According to rev-vdW-DF2, 2H-WS2 (+1.2% shear strain between [11-20] and [1-100]) has a hole mass (harmonic mean over directions) of 0.710 m_e. When WS2 (single-layer 2H, P63/mmc) is measured, the hole mass is 0.45 m_e (monolayer, doped, 85 K, ARPES).

At the DFT-PBEsol level, thortveitite-type In2Si2O7 (-0.8% uniaxial strain along [001]) (remark: doubtful) shows a hole mass (harmonic mean over directions) of 1.973 m_e.

According to DFT (r2SCAN), ZnHgSi2P4 (I-4) has a hole mass (harmonic mean over directions) of 0.291 m_e.

At the r2SCAN+SOC level, Li10GeP2S12 (P42mc) shows a hole mass (harmonic mean over directions) of 2.714 m_e.

According to DFT (LDA), Cs2CuAuCl2Br4 (I4/mmm) has a hole mass (harmonic mean over directions) of 0.419 m_e.

According to DFT-PBEsol, In3Al2PSb4 (Cm) (remark: doubtful: the gap is so narrow that the bands may be inverted) has a hole mass (harmonic mean over directions) of 0.059 m_e.

According to MVS, CuP2MoSe6 (C2) has a hole mass (harmonic mean over directions) of 0.968 m_e and a largest spin moment on one atom of 2.411 μB.

According to DFT (r2SCAN), BaPb2Te3 (P-3m1) (+1% biaxial strain in the (0001) plane, other dimensions held) has a hole mass (harmonic mean over directions) of 0.356 m_e, a median energy of the optical transitions of 3.175 eV, an energy relative to the unstrained cell of 1.712 meV/atom and a mean in-plane stress, positive in tension of 0.788 GPa.

According to DFT-PBEsol, BaSrGa2H10 (Imm2) has a hole mass (harmonic mean over directions) of 0.533 m_e.

At the DFT (LDA) level, CaInGaTe4 (I-4) shows a hole mass (harmonic mean over directions) of 0.485 m_e.

At the DFT (r2SCAN) level, ZrO2 (P42/nmc) (+1.5% shear strain between [100] and [001]) (remark: doubtful) shows a hole mass (harmonic mean over directions) of 1.529 m_e.

According to MGGAC, SrCaOsH6 (F-43m) (remark: doubtful) has a hole mass (harmonic mean over directions) of 7.093 m_e.